## Sn3PbO8 (Pm), -2% biaxial strain in the (001) plane
DFT (r2SCAN) results
threshold energy for strong absorption (10 per micrometer): 2.769 eV
589 nm reflectivity: 17.20 %
n(589 nm): 2.393
k at 589 nm: 0.220
n(193 nm): 1.944
k at 193 nm: 0.655

## α-Ga2O3, +6.75% shear strain between [11-20] and [1-100]
mTASK results
threshold energy for strong absorption (10 per micrometer): 5.737 eV
589 nm reflectivity: 8.632 %
n(589 nm): 1.832
k at 589 nm: 0.000
n(193 nm): 2.052
k at 193 nm: 0.218
experiment: Ga2O3 (R-3c): refractive index 2.01 (film, 269 nm, at 633 nm, spectroscopic ellipsometry)

## Pb2AlTaO6 (P4/mmm), on the lattice of Pb2FeTaO6
hybrid DFT (HSE06) results
threshold energy for strong absorption (10 per micrometer): 4.323 eV
589 nm reflectivity: 17.52 %
n(589 nm): 2.440
k at 589 nm: 0.000
n(193 nm): 2.280
k at 193 nm: 1.821

## Ag2AsOF5 (Imm2), +2% biaxial strain in the (001) plane
MS-PBEl results
threshold energy for strong absorption (10 per micrometer): 5.232 eV
589 nm reflectivity: 5.350 %
n(589 nm): 1.600
k at 589 nm: 0.042
n(193 nm): 1.681
k at 193 nm: 0.359

## K2TiBr4I2 (C2/m), at 1.5 GPa
DFT (PBEsol) results
threshold energy for strong absorption (10 per micrometer): 1.282 eV
589 nm reflectivity: 20.31 %
n(589 nm): 2.067
k at 589 nm: 0.985
n(193 nm): 2.296
k at 193 nm: 0.657

## AlSCl (R3m), +0.8% uniaxial strain along [11-20]
rev-vdW-DF2 results
threshold energy for strong absorption (10 per micrometer): 4.742 eV
589 nm reflectivity: 13.54 %
n(589 nm): 2.165
k at 589 nm: 0.000
n(193 nm): 2.209
k at 193 nm: 1.608

## LiSeAsS (Cm), +1% biaxial strain in the (100) plane
DFT (LDA) results
threshold energy for strong absorption (10 per micrometer): 0.554 eV
589 nm reflectivity: 50.98 %
n(589 nm): 2.511
k at 589 nm: 2.857
n(193 nm): 2.028
k at 193 nm: 1.807

## delafossite AgAlO2 (R-3m), -1.5% uniaxial strain along [11-20]
DFT (r2SCAN) results
threshold energy for strong absorption (10 per micrometer): 3.371 eV
589 nm reflectivity: 17.76 %
n(589 nm): 2.457
k at 589 nm: 0.000
n(193 nm): 0.926
k at 193 nm: 1.151

## Ga5N3As2 (C2)
DFT (PBEsol) results
threshold energy for strong absorption (10 per micrometer): 2.126 eV
589 nm reflectivity: 34.76 %
n(589 nm): 3.819
k at 589 nm: 0.435
n(193 nm): 2.057
k at 193 nm: 2.390

## 2H-YCuO2 (P63/mmc), -3% biaxial strain in the (0001) plane
evGW0@r2SCAN results
threshold energy for strong absorption (10 per micrometer): 4.462 eV
589 nm reflectivity: 12.30 %
n(589 nm): 2.080
k at 589 nm: 0.000
n(193 nm): 1.825
k at 193 nm: 0.699

## Al5Ga3N8 (C222)
DFT (PBEsol) results
threshold energy for strong absorption (10 per micrometer): 4.660 eV
589 nm reflectivity: 19.35 %
n(589 nm): 2.571
k at 589 nm: 0.000
n(193 nm): 3.631
k at 193 nm: 1.263

## BaPb2Te3 (P-3m1), -0.5% biaxial strain in the (0001) plane
evGW0@PBEsol results
threshold energy for strong absorption (10 per micrometer): 2.314 eV
589 nm reflectivity: 40.40 %
n(589 nm): 4.486
k at 589 nm: 0.105
n(193 nm): 1.002
k at 193 nm: 1.163

## C5N4 (R3c), +3% biaxial strain in the (11-20) plane, other dimensions held
r2SCAN+D3(BJ) results
threshold energy for strong absorption (10 per micrometer): 6.510 eV
589 nm reflectivity: 7.075 %
n(589 nm): 1.725
k at 589 nm: 0.000
n(193 nm): 2.572
k at 193 nm: 0.099

## AgYS2 (R3m)
DFT (LDA) results
threshold energy for strong absorption (10 per micrometer): 2.402 eV
589 nm reflectivity: 30.43 %
n(589 nm): 3.460
k at 589 nm: 0.049
n(193 nm): 1.669
k at 193 nm: 1.840

## Y2Se3 (P-3m1)
HISS results
threshold energy for strong absorption (10 per micrometer): 3.024 eV
589 nm reflectivity: 25.75 %
n(589 nm): 3.061
k at 589 nm: 0.000
n(193 nm): 2.231
k at 193 nm: 2.118

## AgYS2O8 (C2/m), on the lattice of AgInS2O8
DFT (r2SCAN) results
threshold energy for strong absorption (10 per micrometer): 6.723 eV
589 nm reflectivity: 6.781 %
n(589 nm): 1.704
k at 589 nm: 0.000
n(193 nm): 2.025
k at 193 nm: 0.055